When Al2CS (No. 160) is calculated with r2SCAN+D3(BJ), the theoretical smallest valence-to-conduction band gap at the same k-point is 2.207 eV.
When SiSn (Cm) (+4.5% shear strain between [100] and [010]) is calculated with PBE0, the theoretical smallest valence-to-conduction band gap at the same k-point is 0.560 eV.
When Mo3WSe2Te6 (No. 156) is calculated with optB88-vdW, the theoretical smallest valence-to-conduction band gap at the same k-point is 0.881 eV.
When lead scandium niobate (No. 123) (in the Ba2ScNbO6 lattice) is calculated with HSEsol, the theoretical smallest valence-to-conduction band gap at the same k-point is 2.456 eV. When unstrained Pb2ScNbO6 (alloy, Pm-3m) is measured, the band gap is 3.2 eV (optical absorption edge).
When anti-Ruddlesden-Popper Ca4Sb2O (No. 139) (biaxially strained by +0.8% in the (001) plane) is calculated with PBE+D3(BJ), the theoretical smallest valence-to-conduction band gap at the same k-point is 1.133 eV.
We ran LDA on In4Se3S (No. 156) (biaxially strained by -2.4% in the (0001) plane) and found that its theoretical smallest valence-to-conduction band gap at the same k-point is 0.572 eV.
When GaInPSb (No. 160) (external pressure of 3 GPa) is calculated with PBEsol, the theoretical smallest valence-to-conduction band gap at the same k-point is 0.149 eV.
We ran HSE06@PBE on Ge5SiN8 (No. 166) ((0001) biaxial strain, ε∥ = +3%, ε⊥ = 0) and found that its theoretical smallest valence-to-conduction band gap at the same k-point is 2.842 eV.
When Ti3HfO8 (No. 21) is calculated with LAK, the theoretical smallest valence-to-conduction band gap at the same k-point is 2.869 eV.
When ReO3-type tungsten trioxide (biaxially strained by +0.8% in the (110) plane) is calculated with PBE, the theoretical smallest valence-to-conduction band gap at the same k-point is 1.688 eV. In experiments on unstrained WO3 (P21/c), the smallest direct gap is 3.5 eV (direct optical gap, photoelectrochemical).
We ran GW (G0W0 from PBE) on NaBiSe2 (R-3m) and found that its theoretical smallest valence-to-conduction band gap at the same k-point is 1.841 eV.
We ran PBE0 on InLiTl2Cl6 (No. 164) (external pressure of 2 GPa) and found that its theoretical smallest valence-to-conduction band gap at the same k-point is 5.353 eV.
When rock-salt CsF (Fm-3m) (+3% biaxial strain in the (001) plane) is calculated with GW (G0W0 from PBE), the theoretical smallest valence-to-conduction band gap at the same k-point is 8.422 eV.
When AlScN2 (No. 12) (biaxially strained by +1% in the (001) plane) is calculated with HSE06, the theoretical smallest valence-to-conduction band gap at the same k-point is 2.798 eV.
When β-NaS (P63/mmc) is calculated with HSE06@PBE, the theoretical smallest valence-to-conduction band gap at the same k-point is 2.329 eV.
We ran LDA (VWN) on lutetium niobate (No. 4) and found that its theoretical smallest valence-to-conduction band gap at the same k-point is 2.921 eV.
We ran r²SCAN on AlGa2As3 (No. 156) (biaxially strained by +2.4% in the (0001) plane) and found that its theoretical smallest valence-to-conduction band gap at the same k-point is 0.760 eV.
We ran PBE on ZrHfSc4Ba2O12 (No. 6) (external pressure of 4 GPa) and found that its theoretical smallest valence-to-conduction band gap at the same k-point is 3.718 eV.
We ran HSE06@PBE on AlInN2 (No. 156) and found that its theoretical smallest valence-to-conduction band gap at the same k-point is 2.059 eV. In experiments on Al0.5In0.5N (alloy, wurtzite, P63mc), the optical gap is 2.56 eV (film, sputtered on sapphire, degenerate n-type 10^20-10^21 cm-3, Burstein-Moss shifted).
When Li8GeO6 (No. 185) (+4.5% [1-100] uniaxial strain, lateral dimensions fixed) is calculated with r²SCAN, the theoretical smallest valence-to-conduction band gap at the same k-point is 4.218 eV.
We ran PBEsol on In4Ga2P3As3 (Cm) (-0.75% uniaxial strain along [001]) and found that its theoretical smallest valence-to-conduction band gap at the same k-point is 0.183 eV.
When rutile hafnium oxide ([110] axis strained uniaxially by +1%) is calculated with PBE, the theoretical smallest valence-to-conduction band gap at the same k-point is 4.005 eV. As measured, unstrained HfO2 (monoclinic, P21/c) has a smallest direct gap of 5.61 eV (powder, 300 K, diffuse reflectance).
When Rb2NiTe2 (Immm) (+1.5% shear strain between [100] and [010]) is calculated with PBE, the theoretical smallest valence-to-conduction band gap at the same k-point is 0.636 eV.
We ran GW (G0W0 from PBEsol) on alpha-quartz SiO2 (P3121) and found that its theoretical smallest valence-to-conduction band gap at the same k-point is 9.181 eV. As measured, SiO2 (P42/mnm) has an optical gap of 8.75 eV (single crystal, 290 K, optical absorption threshold).
We ran SCAN on CdBaAsF (No. 129) and found that its theoretical smallest valence-to-conduction band gap at the same k-point is 1.229 eV.
We ran B3LYP on AlSb (F-43m) (+3% uniaxial strain along [001]) and found that its theoretical smallest valence-to-conduction band gap at the same k-point is 2.743 eV. In the lab, unstrained AlSb (zincblende, F-43m) shows a smallest direct gap of 2.3 eV (295 K, critical point E0, electroreflectance).
We ran revPBE on hafnium silicate (No. 5) and found that its theoretical smallest valence-to-conduction band gap at the same k-point is 4.899 eV.
We ran HSE06 on ZrSnO3 (No. 160) (biaxially strained by +1% in the (0001) plane) and found that its theoretical smallest valence-to-conduction band gap at the same k-point is 3.665 eV.
When LiNbO3-type zinc metagermanate (biaxially strained by -1% in the (10-10) plane) is calculated with HSE06@PBE, the theoretical smallest valence-to-conduction band gap at the same k-point is 3.195 eV.
When InTlMg2H6 (No. 123) ((100) biaxial strain, ε∥ = +3.6%, ε⊥ = 0) is calculated with HSE06@PBE, the theoretical smallest valence-to-conduction band gap at the same k-point is 2.573 eV.
When MoZrO5 (No. 107) (external pressure of 12 GPa) is calculated with HSE06@PBE, the theoretical smallest valence-to-conduction band gap at the same k-point is 3.005 eV.
We ran PBEsol on PbSnZr2Ba4O12 (No. 139) (shear strain of +1.12% between the [110] and [001] directions) and found that its theoretical smallest valence-to-conduction band gap at the same k-point is 1.301 eV.